At the GGA-PBE level, SnGe₃HfSiN₈ in Pm shows a volume of 13.7 Å³ per atom.
At the GGA-PBEsol level, ordered Al₀.₇₅Ga₀.₂₅As₀.₅Sb₀.₅ in Pm shows a volume of 25.9 Å³ per atom.
According to r²SCAN, Y₃In₃Al₂N₈ in Cm has a volume of 12.5 Å³ per atom.
According to GGA-PBE, K₄SeS₄ in P-43m has a volume of 31.5 Å³ per atom.
According to r²SCAN, hcp Al in P63/mmc has a volume of 16.0 Å³ per atom. Experimentally, Al (Fm-3m) has a volume of 16.41 Å³/atom (diffraction).
According to WC, W₂Ag in Fmmm has a volume of 16.2 Å³ per atom.
At the GGA-PBEsol level, B₂NP in R3m shows a volume of 8.7 Å³ per atom.
At the GGA-PBEsol level, MgZn3O4 in P3m1 shows a volume of 11.9 Å³ per atom.
At the PET-OMAD-S (machine-learned potential) level, Zr₄AuP in P4/mcc shows a volume of 19.3 Å³ per atom.
According to DFT-LDA, Sn₂PbSiGe₄ in Pm has a volume of 25.9 Å³ per atom.
At the GGA-PBE level, ordered Cs₀.₅Rb₀.₅TlBi₂O₄ in C2 shows a volume of 24.7 Å³ per atom.
At the GGA-PBE level, ordered Sn₀.₅Ge₀.₅O₂ in I4₁md shows a volume of 11.2 Å³ per atom.
At the SevenNet-l3i5 (machine-learned potential) level, TiSnSi₂O₈ in P3m1 shows a volume of 21.8 Å³ per atom.
At the GGA-PBEsol level, NiAg in P-6m2 shows a volume of 13.6 Å³ per atom.
At the DFT-LDA level, MgPb₄SnS₆ in P2/m shows a volume of 23.8 Å³ per atom.
At the MACE-MPA-0+D3(BJ) (machine-learned potential) level, AgGaBr4 in Cmcm shows a volume of 33.7 Å³ per atom.
According to GGA-PBEsol, ordered Ba₀.₅Sr₀.₅ZrO₃ in Imm2 has a volume of 14.2 Å³ per atom.
At the r²SCAN level, RuCoIrNiSi8 in Pmm2 shows a volume of 13.8 Å³ per atom.
According to GGA-PBE, ordered In₀.₅Ga₀.₅AlO₃ in Cm has a volume of 11.2 Å³ per atom.
According to GGA-PBE, CsPbBrCl₂ in P4/mmm has a volume of 39.7 Å³ per atom.
According to GGA-PBEsol, Pb₂AlTaO₆ in Fm-3m has a volume of 12.0 Å³ per atom.
According to MACE-MPA-0 (machine-learned potential), rhombohedral Bi in R-3m has a volume of 37.0 Å³ per atom. When it is measured, the volume is 34.99 Å³/atom (4 K, diffraction).
According to r²SCAN, K₅SrCaP₃ in I-4m2 has a volume of 32.4 Å³ per atom.
According to revPBE, cubic SrTiO3 in Pm-3m has a volume of 12.5 Å³ per atom. As measured, SrTiO3 (Pm-3m) has a volume of 11.91 Å³/atom (diffraction).